At the DFT-PBEsol level, tetragonal CdPbSe2 (space group P4/mmm) shows an average volume per atom of 25.4 A^3/atom.
At the MACE-MPA-0 (machine-learned potential) level, WNbC2 (space group Pmm2) shows an average volume per atom of 10.9 A^3/atom.
At the DFT (LDA) level, monoclinic AlBiSe (space group P21/m) shows an average volume per atom of 28.4 A^3/atom.
According to r2SCAN+D4, orthorhombic Ag3Sb (space group Pmmn) has an average volume per atom of 19.1 A^3/atom. In experiments on it, the volume is 19.03 Å³/atom (diffraction).
At the DFT-HSE06 level, cubic ordered VCoSi0.25Ge0.75 (space group P-43m) shows an average volume per atom of 13.2 A^3/atom.
According to DFT-PBEsol, tetragonal ordered AlP0.5As0.5 (space group P-4m2) (-1.2% uniaxial strain along [001]) has an average volume per atom of 21.5 A^3/atom.
According to DFT-PBEsol, cubic CrS2 (space group Pa-3) has an average volume per atom of 14.8 A^3/atom.
At the optB88-vdW level, Li2AgSn (space group F-43m) shows an average volume per atom of 18.1 A^3/atom. In the lab, Li2AgSn (F-43m) shows a volume of 17.58 Å³/atom (diffraction).